LiIO3 [P63], +0.8% biaxial strain in the (0001) plane / DFT-r2SCAN / V/N 13.5 Å3/atom [lab value: unstrained LiIO3 (P63): volume = 13.44 Å³/atom (diffraction)]
ordered Cd0.25Zn0.75S [R3m], under an applied pressure of 6 GPa / OFR2 / V/N 19.2 Å3/atom
MgCuInSn [P3m1] / SOGGA / V/N 21.4 Å3/atom
CeIrPt [Imma] / SevenNet-l3i5 (machine-learned potential) / V/N 18.8 Å3/atom